Calculated properties

Rb2Mg2PAs (P4mm) by DSH => calculated smallest direct gap 2.406 eV
Cs2Ca2AsBi (P4mm) by PET-OMAD-S (machine-learned potential) => formation energy -0.81 eV/atom
TlTeS (P1), +2.25% biaxial strain in the (001) plane, other dimensions held by DD-r2SCANH => calculated smallest direct gap 1.790 eV
Cl4 Pb1 (C2/c, #15), 4.5 GPa by LDA+SOC => volume 22.4 Å³/atom [measured: Cl4 Pb1 (C2/c) at ambient pressure: volume = 30.40 Å³/atom (150 K, diffraction)]